formula & space group & case & lab value & method & remark & result \\
\hline
monoclinic InGa$_{7}$PAs$_{7}$ & Cm & ε$_{biax}$ = +3% in the (001) plane & - & MACE-MPA-0+D3(BJ) (machine-learned potential) & - & average volume per atom 24.1 Å³ per atom \\
B2 ScMg & - & - & - & MACE-MPA-0 (machine-learned potential) & - & average volume per atom 23.2 Å³ per atom \\
herzenbergite (SnS) & - & ε$_{biax}$ = -1.5% in the (100) plane & SnS (Pnma): a = 11.201, b = 3.988, c = 4.332 Å (powder XRD, on the paper's own axes); unstrained SnS (orthorhombic, Pnma): density = 5.22 g/cm³ (298 K) & rev-vdW-DF2 & - & cell length a 11.41 Å; b-axis lattice constant 3.963 Å; length of lattice vector c 4.252 Å; mass per unit volume 5.208 g cm⁻³; mean distance to the closest neighbouring atom 2.651 Å; minimum first-shell coordination distance d$_{min}$ of Sn 2.651 Å \\
zinc-blende AlAs & F-43m & ε$_{biax}$ = -1% in the (001) plane & unstrained AlAs (zinc blende, F-43m): highest zone-centre phonon = 363 cm⁻¹ (Raman) & PBE & without LO-TO splitting & highest-frequency Γ mode without LO–TO splitting 351 cm⁻¹ \\
BaSnO2S & P4/mmm & at 10 GPa & - & PBEsol & - & average volume per atom 16.4 Å³ per atom \\
triclinic tin silicide Sn$_{5}$Si$_{3}$ & P1 & ε$_{biax}$ = -0.8% in the (001) plane & - & LDA & - & average volume per atom 24.7 Å³ per atom \\
rhombohedral AgHF$_{2}$ & R-3m & - & - & PBE+D4 & - & static dielectric constant κ 8.0 \\
tetragonal strontium nickel gold germanide SrNi$_{2}$AuGe & P4/nmm & - & - & PBE & - & average volume per atom 18.7 Å³ per atom \\
PtAuSn8 & C222 & -1.2% biaxial strain in the (010) plane & - & PET-OMAD-S (machine-learned potential) & - & average volume per atom 23.8 Å³ per atom \\
rhombohedral scandium indium bismuth oxide ScInBi$_{2}$O$_{6}$ & R3 & [0001]–[11-20] shear strain: +6.75% & - & r2SCAN & - & calculated energy band gap 3.35 eV \\
tetragonal Sb$_{2}$OSe$_{2}$ & P4/nmm & uniaxial strain ∥ [100]: -3% & - & SevenNet-0+D3(BJ) (machine-learned potential) & - & average volume per atom 21.9 Å³ per atom \\
orthorhombic Fe-Co-Cu compound Fe$_{2}$CoCu & Cmmm & - & - & MACE-MPA-0 (machine-learned potential) & - & Hill-averaged shear modulus G$_{H}$ 62.19 GPa; Young's modulus E in the Hill approximation 165.3 GPa; ν$_{H}$ 0.329; longitudinal wave velocity of the polycrystalline aggregate 5.416 km/s; polycrystalline transverse sound velocity 2.735 km/s; θ$_{D}$ from the mean sound velocity 402.2 K \\
tetragonal Ni-Cu-Sn compound NiCu$_{8}$Sn$_{3}$ & I-4m2 & - & - & PBEsol & - & ΔE$_{f}$ 0.00 eV atom⁻¹ \\
monoclinic MnVNP & Cc & - & - & MACE-MPA-0 (machine-learned potential) & - & ΔE$_{f}$ -0.52 eV atom⁻¹ \\
orthorhombic Mo-Re compound MoRe & Cmm2 & under an applied pressure of 9 GPa & MoRe (phase not stated) at ambient pressure: band gap = 0 eV (a metal, no gap) & PBE & - & calculated energy band gap 0.00 eV \\
rhombohedral Sb$_{2}$RuFeO$_{6}$ & R3 & - & - & r2SCAN & - & DOS near E$_{F}$ (about ±0.2 eV) 0.458 states/eV per atom; spin polarization near E$_{F}$ 67.63 %; highest spin moment of any atom 3.928 μB \\